TiTaNbCo$_{9}$ (space group Amm2, no. 38) by PET-OMat-S (machine-learned potential) -> shear modulus (Hill average) 109.3 GPa, Young's modulus (Hill average) 279.8 GPa
ZnSn$_{3}$O$_{4}$, two-dimensional crystal, at the lattice parameters of CdSn$_{3}$O$_{4}$ by DFT (PBE) -> mean distance to the nearest neighbour 2.120 Å, height between the outermost atoms 2.322 Å, mean distance from the Zn site to its 4 nearest neighbours 2.058 Å
Ag2CuBr3 (space group P-3m1) by PBE+D3(BJ) -> energy of formation -0.42 eV per atom
ZrPtS$_{2}$Se$_{2}$ (space group Pm, no. 6) by HSEsol -> calculated smallest direct gap 1.310 eV
Hf$_{3}$V$_{2}$CN$_{4}$ (space group R3m, no. 160) by DFT (PBE) (remark: doubtful: the run may have ended in a false, metastable or unconverged electronic or spin state) -> density of states within about 0.2 eV of the Fermi level 0.541 states/eV per atom, spin polarisation near the Fermi level 15.62 %, largest spin moment on one atom 0.410 μB
W$_{2}$IrPt (space group Pmm2, no. 25), ε_[010] = +2%, uniaxial by r2SCAN meta-GGA -> lattice constant a 2.749 Å, lattice constant b 4.560 Å, lattice constant c 4.869 Å, density 20.54 g/cm³, mean distance to the nearest neighbour 2.749 Å, shortest distance from Ir to its first shell of neighbours 2.749 Å
Ga$_{5}$AlAs$_{6}$ (space group P3m1, no. 156) by GFN1-xTB (tight binding) -> shear modulus (Hill average) 26.53 GPa, Young's modulus (Hill average) 66.92 GPa, elastic constant C11 83.66 GPa, elastic constant C12 28.17 GPa, elastic constant C13 27.59 GPa, elastic constant C33 86.04 GPa
Sc$_{2}$PBr$_{2}$Cl (space group Pmmm, no. 47), ε$_{biax}$ = +2% in the (010) plane by DFT (PBE) -> lattice constant a 5.284 Å, lattice constant b 5.336 Å, lattice constant c 5.483 Å, density 3.396 g/cm³, mean distance to the nearest neighbour 2.651 Å, shortest distance from Cl to its first shell of neighbours 2.642 Å
KYHf$_{2}$O$_{6}$ (space group P4/mmm, no. 123) by HSE06@PBE -> calculated smallest direct gap 5.256 eV
ferruccite (NaBF$_{4}$) (space group Cmcm, no. 63) by DFT-LDA -> mean electron mass 0.62 electron masses
AuCuO$_{4}$Cl$_{2}$, two-dimensional crystal by DFT (PBE) (remark: doubtful) -> hole mass (harmonic mean over directions) 2.702 m_e
MgCd$_{2}$ZnS$_{4}$ (space group P3m1, no. 156), P3m1 ordering, 10% unlike pairs by DFT (PBE) (remark: doubtful: it includes the strain energy of another functional's geometry) -> energy of formation -0.84 eV per atom
Pt$_{3}$Pd$_{3}$Sb$_{2}$ (space group I$\bar{4}$m2, no. 119) by AM05 (remark: doubtful) -> density of states within about 0.2 eV of the Fermi level 0.174 states/eV per atom
4H-Si by DFT (PBE) -> volume 20.5 Å³ per atom [expt.: Si (Fd-3m): volume 20.02 Å³/atom (300 K, diffraction)]
CuP$_{2}$ (space group P2$_{1}$/c, no. 14), ε_[010] = +2.4%, uniaxial by LDA (VWN) -> calculated band gap 0.77 eV [expt.: unstrained CuP2 (P21/c): band gap 1.55 eV (optical absorption edge at room temperature)]
WMo2N3 (space group P-3m1), -3% uniaxial strain along [1-100], other dimensions held by DFT (PBEsol) -> density of states within about 0.4 eV of the Fermi level 0.444 states/eV per atom, uniaxial stress, positive in tension -21.37 GPa